CoFe [R-3m] was studied in PBEsol, where its ΔEf equals 0.08 eV per atom.

Within r2SCAN, GdScIr4 [F-43m] is found to have a DOS within ~0.2 eV of EF of 0.574 states/eV per atom, a spin polarization around the Fermi energy of 7.40 % and a largest on-site spin moment of 6.823 μ_B.

Within r2SCAN, Ta3Sb [Pm-3n] is found to have a DOS within ~0.2 eV of EF of 0.328 states/eV per atom.

Within PBE0@PBE, Sn2GeSeTe2 [P21/m] (remark: doubtful: the step to a band edge, which was taken from another method's bands, may not hold here) is found to have a theoretical minimum direct band gap of 0.871 eV.

LaNdCuO4 [I4mm] (-2.4% uniaxial strain along [110]) was studied in PBE, where its net magnetic moment μ equals 0.40 μB per atom.

When unstrained YbH2 (Pnma) is measured, the volume is 11.78 Å³/atom (diffraction). YbH2 [Pnma] (+1% uniaxial strain along [100]) was studied in PBEsol, where its volume equals 10.8 Å³ per atom.

ordered CsPbCl1.5I1.5 [P-4m2] was studied in PBEsol, where its hole effective mass (harmonic mean over directions) equals 0.160 m_0.

Within PBEsol, ScVNi2 [P4/mmm] is found to have a theoretical energy band gap of 0.00 eV.

Ce2YScO6 [P3m1] (at 8 GPa) was studied in PBE, where its net magnetic moment μ equals 0.20 μB per atom.

In experiments on FeNi3 (Pm-3m), the volume is 11.14 Å³/atom (diffraction). awaruite (FeNi3) was studied in SevenNet-l3i5 (machine-learned potential), where its volume equals 11.1 Å³ per atom.

Within r2SCAN+rVV10, ordered Ge0.25Si0.75 [R3m] ((0001) biaxial strain, ε = -3%) is found to have an E(ε) − E(0) of 27.67 meV atom⁻¹ and an average in-plane normal stress (+ tensile, − compressive) of -7.457 GPa.

YPtSn2 [P4/mmm] was studied in MACE-MPA-0 (machine-learned potential), where its C44 equals 39.56 GPa, its Poisson's ratio from the Hill-averaged bulk and shear moduli equals 0.350, its longitudinal sound velocity vl (polycrystalline) equals 3.595 km/s, its transverse wave speed cT in a polycrystalline solid equals 1.729 km/s and its Debye temperature from elastic constants equals 205.7 K.

Within r2SCAN, TiTaN2 [P-6m2] (2 GPa) is found to have a DOS within ~0.2 eV of EF of 0.430 states/eV per atom and an average vF of 3.881 10⁵ m/s.

MgSnO2 [Imma] (ε = -3.6% along [010], all other strain components zero) was studied in r2SCAN+D3(BJ) (remark: doubtful), where its hole effective mass (harmonic mean over directions) equals 0.429 m_0.

Within r2SCAN, MgVPBr [P4/mmm] is found to have a largest on-site spin moment of 2.611 μ_B.

Within LDA, MgSn3O4 [P4mm] is found to have a hole effective mass (harmonic mean over directions) of 0.948 m_0.

RbCuH2O2 [C2] was studied in PBEsol, where its D_calc equals 3.236 g/cm³, its mean distance to the closest neighbouring atom equals 1.410 Å, its cell length a equals 7.481 Å, its cell parameter along the c axis equals 4.219 Å, its lattice angle β of the conventional cell equals 108.7 ° and its average nearest-neighbor distance at the 12-coordinate Rb site equals 3.005 Å.

Experiment gives MgGeO3 (phase not stated) a formation enthalpy of -2.5046 eV/atom (298 K). Within PBE, ilmenite-type magnesium metagermanate [R-3] is found to have a ΔEf of -2.13 eV per atom.

PtNi7Si8 [Cm] was studied in MACE-MPA-0 (machine-learned potential), where its lowest zone-center optical phonon frequency (negative if imaginary) equals 76.48 cm-1.

delta-titanium mononitride (+0.5% strain applied along the [110] axis) was studied in LDA, where its DOS within ~0.2 eV of EF equals 0.407 states/eV per atom and its average vF equals 7.221 10⁵ m/s.

Measurements on unstrained TiO2 (anatase, I41/amd) find an electron mass of 1 m_e (single crystal). Within PBEsol, anatase TiO2 [I41/amd] (+2.4% biaxial strain in the (001) plane) is found to have an electron effective mass m* of 0.56 m_0.

TiHfCN [I-4m2] was studied in SevenNet-0 (machine-learned potential), where its volume equals 11.1 Å³ per atom.

SiPb [I-4m2] (on the lattice of SiSn) was studied in PBEsol, where its theoretical energy band gap equals 0.00 eV.

Within r2SCAN, Ba2TaRuO6 [P4/mmm] (-2% uniaxial strain along [100]) is found to have a volume of 13.3 Å³ per atom.